Simulation summary

Q: What does HSE give for MgSO4 (anhydrous magnesium sulfate) (space group #82)?
A: The calculated E_gap is 7.5 eV.

Q: What does r²SCAN give for Sr4GeSi3O16H8 (space group #1)?
A: The calculated E_gap is 5.3 eV.

Task: estimate the HSE result for NaPrTe2 (space group R-3m) (remark: 4f levels left out).
Answer: calculated E_gap 1.7 eV

Q: What does HSE give for TaHfGdO6 (space group #33)?
A: The calculated E_gap is 6.0 eV.

Task: estimate the HSE result for Zn7BeTeSe7 (space group P1).
Answer: calculated E_gap 2.5 eV

Q: What does HSE give for Mo2TaRuSc17O36 (space group #1)?
A: The calculated E_gap is 2.1 eV.

Q: What does HSE give for Sn3Al2Zn3N8 (space group #7)?
A: The calculated E_gap is 1.9 eV.

Q: What does GGA-PBEsol give for V3C2 (space group #167)?
A: The calculated E_gap is 0.0 eV.

Q: What does G0W0 with spin-orbit coupling give for La2Sr2Se5 (space group #164)?
A: The calculated E_gap is 3.4 eV.

Q: What does HSE give for Ta6RuPaSr16O24N8 (space group #1)?
A: The calculated E_gap is 1.7 eV.

Task: estimate the HSE result for ZnAlAsTe (space group Pmn21).
Answer: calculated E_gap 2.1 eV

Q: What does HSE give for NbNiO3 (space group #2)?
A: The calculated E_gap is 1.4 eV.

Q: What does DD-r2SCANH with spin-orbit coupling give for ZnPtTeO6 (space group P312)?
A: The calculated E_gap is 3.7 eV.

Measurements on NbTe2 (C2/m) find a band gap of 0 eV (a metal, no gap).
Task: estimate the optB86b-vdW result for monoclinic niobium(IV) telluride.
Answer: calculated E_gap 0.0 eV

Task: estimate the r2SCANh result for Sn7RhGa15PbO40 (space group #1).
Answer: calculated E_gap 2.0 eV

Task: estimate the HSE result for Ca8As2S5 (space group C2/m).
Answer: calculated E_gap 0.9 eV

Task: estimate the HSE result for BiNaKS2 (space group #2).
Answer: calculated E_gap 1.9 eV

Task: estimate the GW (G₀W₀@r2SCAN) result for OsHf16Mg15N32 (space group #115) (start: r²SCAN).
Answer: calculated E_gap 1.8 eV

Q: What does DD-RSH-CAM give for CO2 (carbon dioxide) (space group #64)?
A: The calculated E_gap is 12.2 eV.

Task: estimate the DD-r2SCANH with spin-orbit coupling result for BiIrSe (space group P213).
Answer: calculated E_gap 0.8 eV

Task: estimate the HSE result for In2TeS4 (space group #87).
Answer: calculated E_gap 2.4 eV

Task: estimate the HSE result for AlLa2SrO4N (space group #140).
Answer: calculated E_gap 2.5 eV

Q: What does G0W0 with spin-orbit coupling give for BiK3O3 (space group #217)?
A: The calculated E_gap is 4.9 eV.

Task: estimate the r²SCAN result for Ag2CuPt3 (space group #166).
Answer: calculated E_gap 0.0 eV